DFT results

compound; symmetry; system; functional; remark; result; experiment
L21 InFeCo2; -; -; SevenNet-0 (machine-learned potential); -; enthalpy of formation 0.04 eV/atom; -
ReTiPb2O6; Fm-3m; -; DFT-PBEsol; -; DOS near E_F (about ±0.2 eV) 0.423 states/eV per atom; -
monoclinic CuF2; P21/c; -; SevenNet-0 (machine-learned potential); not the ground state; enthalpy of formation -1.47 eV/atom; formation enthalpy = -1.834 eV/atom (298 K)
Hf3P2Se2S; Amm2; at 1.5 gigapascals; DFT-PBE; -; "cell length a 3.509 Å; lattice constant b 12.53 Å; lattice parameter c 7.292 Å; density 8.157 g/cm^3; average nearest-neighbor distance ⟨d_NN⟩ 2.580 Å; minimum first-shell coordination distance d_min of Se 2.578 Å"; -
Al3ScZn2O8; R-3m; -; DFT-PBEsol; -; volume per atom 10.1 Å3/atom; -
PdNiGe2; Pmn21; -; DFT-PBE; -; volume per atom 15.4 Å3/atom; -
hexagonal InN; -; -1.2% isotropic strain within the (11-20) plane; MACE-MPA-0 (machine-learned potential); -; lowest ω_opt(Γ) (< 0 if imaginary) 89.80 cm-1; -
ordered Sc0.5In0.5N; I41/amd; -; DFT-PBEsol; -; effective mass of electrons 0.21 m₀; -
ReMoS3Se; P3m1; -; DFT-PBE; doubtful: it includes the strain energy of another functional's geometry; enthalpy of formation -0.52 eV/atom; -
SnSi3; Pmma; -; DFT (r2SCAN); -; DOS near E_F (about ±0.2 eV) 0.090 states/eV per atom; -
BiSb3Se2Te4; -; sheet, +0.5% biaxial strain in its plane; PBE+D3(BJ); -; calculated direct gap E_g,dir 0.971 eV; -
NiCo; Pm-3m; -; PET-OMat-S (machine-learned potential); -; total energy with respect to the P2/m structure 152.7 meV atom⁻¹; -
TiNbSr2O6; P4/mmm; -; DFT (r2SCAN); -; volume per atom 12.6 Å3/atom; -
barringerite (Fe2P); -; -; DFT-PBE; -; calculated E_gap 0.00 eV; band gap = 0 eV (metallic, no gap)
CdPb5Te6; C2/m; -; HSEsol; -; calculated E_gap 1.01 eV; -
Al4SbP3; P-43m; +2% uniaxial strain along [001]; DFT-PBEsol; -; "ΔE vs. the undeformed cell 2.092 meV atom⁻¹; σ (uniaxial, tension positive) 1.548 GPa"; -
PbGe3Si2N8; Pm; -3.6% uniaxial strain along [010]; PBE0@PBE; -; calculated direct gap E_g,dir 2.966 eV; -
ordered InTe0.125S0.375Se0.5; P3m1; -; r2SCAN+D3(BJ); -; "cell length a 4.005 Å; lattice parameter c 33.59 Å; density 5.191 g/cm^3; average nearest-neighbor distance ⟨d_NN⟩ 2.625 Å"; -
LiC12; P6/mmm; +2.4% uniaxial strain along [1-100], other dimensions held; vdW-DF-C09; doubtful: it includes the strain energy of another functional's geometry; ΔE vs. the undeformed cell -4.227 meV atom⁻¹; -
ordered Si0.5Ge0.5; P3m1; +3.6% strain along [11-20], no Poisson relaxation; GFN1-xTB (tight binding); -; lowest ω_opt(Γ) (< 0 if imaginary) 48.95 cm-1; -
Sn2Ga2Co3; Cm; -; DFT-PBE; -; volume per atom 16.4 Å3/atom; -
ordered GeS0.5Se0.5; P4/mmm; -; PET-OMat-S (machine-learned potential); -; enthalpy of formation -0.19 eV/atom; -
NaLaAg10; P6/mmm; -; optB88-vdW; -; DOS near E_F (about ±0.4 eV) 0.400 states/eV per atom; -
In2Sc2YN5; Cmcm; -; DFT-PBE; doubtful; directionally averaged hole effective mass (harmonic mean) 0.601 m₀; -